First-principles data

Formula	Symmetry	System	Functional	Remark	Result	experiment
CsRbNbVN4	F-43m	-	HSE06	-	shear modulus (Hill average) 39.34 GPa; Young's modulus (Hill average) 105.7 GPa; elastic constant C11 145.6 GPa; elastic constant C12 95.87 GPa; elastic constant C44 53.48 GPa; Poisson's ratio (Hill average) 0.343	-
monoclinic HfCrCN	Cm	Mn at the Cr position, on 1 of 8 sublattice sites	N12	doubtful	net spin moment of the cell 0.414 μB; largest spin moment on one atom 2.130 μB	-
orthorhombic CuLa2CsSe4	Cmcm	neutral native La interstitial, 32-atom simulation cell	HSE06	doubtful: the moment doesn't fit the electron count, so bands are partly filled on this k-mesh	calculated widest gap near the Fermi level 1.153 eV; calculated gap between filled and empty levels 0.000 eV; net spin moment of the cell 2 μB; largest spin moment on one atom 0.466 μB	-
monoclinic SnPb5S5Se	Pm	neutral antisite Se on the S sublattice (site 5 of 5), 24-atom simulation cell, with respect to the elemental phases	HSE06	doubtful: it includes the strain energy of another functional's geometry	formation energy -0.1 eV	-
monoclinic MoYN3	P2_1/m	(010) slab, film 7.3 angstroms in thickness	HSE06	-	calculated band gap 2.3 eV	-
tetragonal Zn3FeSc4	P4/mmm	(110) slab, film 9.1 angstroms in thickness	HSE06	-	net magnetic moment 0.1 μB/atom	-
CuPN2	I-42d	Pt substituting for P, 6.25% Pt	HISS	-	calculated widest gap near the Fermi level 2.023 eV; calculated gap between filled and empty levels 1.332 eV; net spin moment of the cell 1 μB; largest spin moment on one atom 0.265 μB	-
monoclinic AuNi2CoN	P2/m	C at the N position, on 1 of 6 sublattice sites	PBEsol	-	lattice constant a 3.731 Å; lattice constant b 3.808 Å; lattice constant c 3.808 Å; mean distance from the doped site to its 6 nearest neighbours 1.886 Å; change in volume per atom 0.092 %	-
KLi3Ta4O12	Im-3	N substituting for O, 1 in 24	r²SCAN	-	net spin moment of the cell 1 μB; largest spin moment on one atom 0.541 μB	-
tetragonal HfGeO4	I4_1/amd	(100) slab, film 10.0 angstroms in thickness	r²SCAN	-	surface energy 1.0 J/m2	-
trigonal PbGaIO6	P312	(11-20) slab, film 5.2 angstroms in thickness	r2SCAN+rVV10	-	calculated smallest direct gap 2.511 eV	-
monoclinic AgCa5	C2/m	(010) slab, film 7.7 angstroms in thickness	HSE06	-	work function 2.8 eV	-
SnGe5SeTe5	P1	Cu substituting for Sn, 1 in 4	PBEsol	doubtful	substitution energy 0.9 eV	-
tetragonal Pt14FeTi	P4/mmm	neutral Pt vacancy (site 5 of 5), 32-atom simulation cell, with respect to the elemental phases	PBEsol	-	formation energy 1.5 eV	-
tetragonal Ti3HfP2	I4mm	neutral P vacancy (next to 1 Hf and 8 Ti), 30-atom simulation cell, with respect to the elemental phases	PBEsol	-	formation energy 4.9 eV	-
cubic Ru7Sc4Ge6	Im-3m	Bi at the Ge position, on 1 of 12 sublattice sites	r²SCAN	-	lattice constant a 8.162 Å; mean distance from the doped site to its 5 nearest neighbours 2.704 Å; change in volume per atom 1.929 %	-
CaZnOS	P63mc	-	HSE06	-	calculated smallest direct gap 3.960 eV	band gap = 3.7 eV (experimental value quoted from Sambrook et al. 2007)
monoclinic Al5P4Sb	Cm	neutral P vacancy (site 3 of 4), 30-atom simulation cell	PBEsol	doubtful: it relaxed to a cell whose proportions differ from the given one's by over 8%	density of states within about 0.4 eV of the Fermi level 0.173 states/eV per atom	-
trigonal ZrHf2SiC4	P3m1	-	HSE06	-	lattice constant a 3.506 Å; lattice constant c 10.96 Å	-
trigonal MnLaSbO6	P312	(11-20) slab, film 10.2 angstroms in thickness	TASK	-	largest spin moment on one atom 3.063 μB	-
InGa5Se5S	Cm	neutral Se interstitial, 36-atom cell	r2SCAN+D3(BJ)	-	calculated widest gap near the Fermi level 1.387 eV; calculated gap between filled and empty levels 1.387 eV	-
orthorhombic GaIn6PAs6	Imm2	Sn at the In position (site 4 of 6), on 1 of 12 sublattice sites	PBEsol+D3(BJ)	doubtful: it includes the strain energy of another functional's geometry	substitution energy 0.8 eV	-
Ta2PtSe6	-	neutral antisite Pt on the Se sublattice (site 2 of 3) in a sheet, 27-atom simulation cell, with respect to the elemental phases	HSE06	doubtful: it includes the strain energy of another functional's geometry	formation energy 1.7 eV	-
Pd2InAl	P4/mmm	-	r²SCAN	-	density of states within about 0.2 eV of the Fermi level 0.314 states/eV per atom	-